Calculated properties

Within DFT (LDA), strontium aluminum niobate in P4/mmm, #123 is found to have a direction-averaged hole mass m_h (harmonic mean) of 1.216 m_0.

Experimentally, InAs (F-43m) has a volume of 27.79 Å³/atom (diffraction). wurtzite indium monoarsenide was studied in GFN1-xTB (tight binding), where its V/N equals 28 Å^3/atom.

ordered Sn0.1Si0.9 in I-4m2, #119 was studied in DFT-PBE, where its V/N equals 22 Å^3/atom.

GeSiS4 in I-4 was studied in DFT-PBEsol, where its formation energy equals -0.5 eV atom⁻¹.